Computed values

## LiTaMnH6 (F-43m)
r²SCAN results
total magnetic moment per atom: 0.11 Bohr magnetons per atom

## orthorhombic calcium carbonate (P212121)
HSE results
theoretical minimum vertical gap between the valence and conduction bands: 7.85 eV

## Ga2AlB3 (P-3)
r²SCAN results
ρ_calc: 4.64 g/cm³
energy relative to the most stable decomposition products: 101 meV atom⁻¹
crystal binding energy relative to isolated atoms: 4.58 eV per atom
DOS at E_F: 0.21 per eV per atom

## CdZnTe2 (P-4m2)
r²SCAN results
total magnetic moment per atom: 0.00 Bohr magnetons per atom

## trigonal Ca1 K3 Te7 Y3 (P3m1)
r²SCAN results
volume: 35.6 Å^3/atom

## NaCuHfS3 (Cmcm)
r²SCAN results
remark: the crystal is unstable
reaction energy for loss of solid sulfur: 0.92 eV per S atom

## cubic calcium hexafluorotitanate (Fm-3m)
HSE results
theoretical minimum vertical gap between the valence and conduction bands: 7.07 eV

## rhombohedral Co1 N3 V2 (R-3m)
GGA-PBEsol results
bulk modulus B: 352 GPa

## Li2Ti2VN5 (P-1)
r²SCAN results
volume: 10.7 Å^3/atom

## trigonal Co1 N2 Ti1 (P3m1)
r²SCAN results
bulk modulus B: 212 GPa

## tetragonal titania (P42/n)
r²SCAN results
total magnetic moment per atom: 0.00 Bohr magnetons per atom

## rhombohedral Ni1 Si1 Sr2 (R3m)
r2SCAN+rVV10 results
volume: 30.0 Å^3/atom

## monoclinic gallium ferrite (Cm)
r2SCAN+U results
bulk modulus B: 172 GPa
experiment: FeGaO3 (R3c): bulk modulus = 223 GPa (powder, synchrotron X-ray diffraction in a diamond anvil cell)

## tetragonal Pb1 Si3 Tl5 (I4/mmm)
r²SCAN results
ρ_calc: 9.23 g/cm³
energy relative to the most stable decomposition products: 269 meV atom⁻¹
crystal binding energy relative to isolated atoms: 2.76 eV per atom
DOS at E_F: 0.46 per eV per atom

## AgAl3O5 (Cm)
r²SCAN results
enthalpy of formation: -2.76 eV per atom

## tetragonal Pt1 Sc1 Zn2 (P4/mmm)
r²SCAN results
volume: 16.0 Å^3/atom